formula, symmetry, system, expt., theory, result
Mo3Co3Al2, R32, "In substituting for Al, 1 in 8", -, DFT-r2SCAN, unit cell dimension a 6.992 Å; unit cell dimension c 7.606 Å; average distance from the dopant site to its 13 nearest neighbors 2.821 Å; lattice volume change on a per-atom basis 1.410 %
3R-NbSe2, "R3m, rhombohedral", "Ta-for-Nb substitution, with 14.3% tantalum", -, r²SCAN+D3(BJ), unit cell dimension a 3.457 Å; unit cell dimension c 19.21 Å; average distance from the dopant site to its 6 nearest neighbors 2.582 Å; lattice volume change on a per-atom basis 0.222 %
TaMo2Se2Te4, "P3m1, trigonal", -, -, r²SCAN+rVV10, unit cell dimension a 3.510 Å; unit cell dimension c 21.30 Å
MgAg11Bi4Se16, "I-4m2, tetragonal", -, -, DFT-r2SCAN, unit cell dimension a 8.640 Å; unit cell dimension c 24.37 Å
Ga4AlN2P3, "R3m, rhombohedral", "Pb-for-Ga substitution (site 3 of 4), on 1 of 12 sublattice sites", -, DFT-r2SCAN, unit cell dimension a 3.642 Å; unit cell dimension c 44.51 Å; average distance from the dopant site to its 4 nearest neighbors 2.582 Å; lattice volume change on a per-atom basis 3.061 %
Fe13Ge3, "Pm-3m, cubic", "Co-for-Ge substitution, on 1 of 6 sublattice sites", -, DFT-r2SCAN, unit cell dimension a 5.762 Å; average distance from the dopant site to its 8 nearest neighbors 2.455 Å; lattice volume change on a per-atom basis -0.394 %
CdHg2SeO6, P-1, -, "a = 6.91, b = 7.179, c = 7.456 Å (diffraction, on the paper's own axes)", DFT-HSE06, unit cell dimension a 6.904 Å; unit-cell parameter b 7.218 Å; unit cell dimension c 7.651 Å
Pt3Al, "P4/mbm, tetragonal", "Li-for-Al substitution, on 1 of 8 sublattice sites", -, DFT-r2SCAN, unit cell dimension a 5.458 Å; unit cell dimension c 7.880 Å; average distance from the dopant site to its 10 nearest neighbors 2.681 Å; lattice volume change on a per-atom basis -0.509 %